Computed values

| formula | symmetry | system | measured | theory | result |
|---|---|---|---|---|---|
| ScAl₃O₆ | No. 8 | - | - | DFT-PBE | unit-cell parameter a 10.93 Å; b 2.962 Å; lattice parameter c 6.390 Å |
| pentatantalum trisilicide | No. 69 | - | - | DFT-PBEsol | unit-cell parameter a 9.198 Å; b 9.200 Å; lattice parameter c 11.82 Å |
| α-quartz silica | No. 152 | Ga_Si defect, site fraction 1/9 | - | DFT-PBE | unit-cell parameter a 5.085 Å; lattice parameter c 5.553 Å; mean distance between the dopant and its 4 nearest neighbours 1.828 Å; per-atom volume change ΔV/V0 3.968 % |
| BaN2 | C2/c | - | a = 7.161, b = 4.378, c = 7.219 Å (298 K, powder X-ray diffraction, on the paper's own axes) | DFT (r2SCAN) | unit-cell parameter a 7.135 Å; b 4.405 Å; lattice parameter c 7.275 Å; lattice angle β of the conventional cell 104.8 ° |
| anatase (titanium dioxide) | - | - | a = 3.786 Å (anatase, 298 K), density 3.9 g/cm³ (anatase, specific gravity) | DFT-PBEsol | unit-cell parameter a 3.770 Å; lattice parameter c 9.553 Å; theoretical density 3.908 g/cm³; average nearest-neighbour interatomic distance 1.928 Å; shortest interatomic distance 1.928 Å |
| Al2PAs | R3m | Se substituting for As, under +1.5% of biaxial strain in the (0001) plane ({111} on the underlying cubic axes), 1 in 7 | - | DFT-PBEsol | unit-cell parameter a 4.001 Å; lattice parameter c 19.08 Å; mean distance between the dopant and its 4 nearest neighbours 2.541 Å; per-atom volume change ΔV/V0 -0.339 % |
| 2H-copper indium oxide | - | Pb_In defect, site fraction 1/8 | - | DFT-PBE | unit-cell parameter a 3.386 Å; lattice parameter c 11.69 Å; mean distance between the dopant and its 6 nearest neighbours 2.362 Å; per-atom volume change ΔV/V0 2.830 % |
| AlCu | No. 166 | - | - | DFT-PBE | unit-cell parameter a 2.789 Å; lattice parameter c 12.37 Å |
| γ-germanium nitride | No. 227 | O_N defect, site fraction 1/16 | - | DFT-PBEsol | unit-cell parameter a 8.268 Å; mean distance between the dopant and its 4 nearest neighbours 2.066 Å; per-atom volume change ΔV/V0 1.288 % |
| Ru₂IrAg | No. 47 | Pd_Ru defect, doped with 25% palladium | - | DFT-PBE | unit-cell parameter a 2.750 Å; b 3.859 Å; lattice parameter c 5.681 Å; mean distance between the dopant and its 12 nearest neighbours 2.788 Å; per-atom volume change ΔV/V0 0.933 % |
| ordered Hf₀.₇₅Zr₀.₂₅N | No. 123 | O_N defect (next to 2 Hf and 4 Zr), site fraction 1/16 | - | DFT (r2SCAN) | unit-cell parameter a 3.203 Å; lattice parameter c 9.071 Å; mean distance between the dopant and its 6 nearest neighbours 2.331 Å; per-atom volume change ΔV/V0 0.052 % |
| Ti₂Sn | No. 194 | - | a = 4.653, c = 5.7 Å (Ni2In type) | DFT-PBEsol | unit-cell parameter a 4.689 Å; lattice parameter c 5.564 Å; theoretical density 6.724 g/cm³; average nearest-neighbour interatomic distance 2.732 Å; shortest interatomic distance 2.707 Å |
| stannite-type CZTS | - | In_Zn defect, site fraction 1/4 | - | DFT-PBEsol | unit-cell parameter a 5.444 Å; lattice parameter c 10.77 Å; mean distance between the dopant and its 4 nearest neighbours 2.489 Å; per-atom volume change ΔV/V0 2.647 % |
| ThRhGa | No. 189 | Zr_Th defect, doped with 11.1% zirconium | - | DFT (r2SCAN) | unit-cell parameter a 7.166 Å; lattice parameter c 4.035 Å; mean distance between the dopant and its 11 nearest neighbours 3.053 Å; per-atom volume change ΔV/V0 -1.732 % |
| SrAuSi₃ | No. 107 | Pd_Au defect, site fraction 1/5 | - | DFT-PBEsol | unit-cell parameter a 4.365 Å; lattice parameter c 9.901 Å; mean distance between the dopant and its 5 nearest neighbours 2.424 Å; per-atom volume change ΔV/V0 -0.819 % |
| In2GaAlO6 | Cm | Si substituting for In (4-fold site), 1 in 6 | - | DFT-PBEsol | unit-cell parameter a 12.61 Å; b 3.170 Å; lattice parameter c 5.941 Å; mean distance between the dopant and its 4 nearest neighbours 1.652 Å; per-atom volume change ΔV/V0 0.455 % |
| B20 rhodium germanide | - | Sb_Ge defect, site fraction 1/16 | - | DFT (r2SCAN) | unit-cell parameter a 4.939 Å; mean distance between the dopant and its 13 nearest neighbours 2.912 Å; per-atom volume change ΔV/V0 2.115 % |
| YHfC₄ | No. 47 | - | - | DFT-PBEsol | unit-cell parameter a 2.733 Å; b 3.619 Å; lattice parameter c 6.118 Å |
| fcc zinc | - | - | - | DFT-PBEsol | unit-cell parameter a 3.841 Å |
| GaB₄P₅ | No. 8 | Si_B defect (site 2 of 4), site fraction 1/12 | - | DFT-PBEsol | unit-cell parameter a 11.06 Å; b 3.343 Å; lattice parameter c 8.253 Å; mean distance between the dopant and its 4 nearest neighbours 2.212 Å; per-atom volume change ΔV/V0 2.988 % |
| Sc₂In₂AlN₅ | No. 12 | - | - | DFT (r2SCAN) | unit-cell parameter a 10.59 Å; b 3.184 Å; lattice parameter c 7.773 Å |
| rock salt hafnium nitride | No. 225 | - | a = 4.52 Å (experimental value quoted from Structure Reports), density 13.8 g/cm³ (NaCl type, X-ray density) | DFT (LDA) | unit-cell parameter a 4.465 Å; theoretical density 14.36 g/cm³; average nearest-neighbour interatomic distance 2.233 Å; shortest interatomic distance 2.233 Å |
| W₂MoSi₆ | No. 12 | - | - | DFT-PBE | unit-cell parameter a 8.502 Å; b 3.228 Å; lattice parameter c 9.677 Å |
| TaW₂Si₆ | No. 12 | Sc_Ta defect, site fraction 1/5 | - | DFT (r2SCAN) | unit-cell parameter a 8.557 Å; b 3.231 Å; lattice parameter c 9.733 Å; mean distance between the dopant and its 10 nearest neighbours 2.697 Å; per-atom volume change ΔV/V0 0.701 % |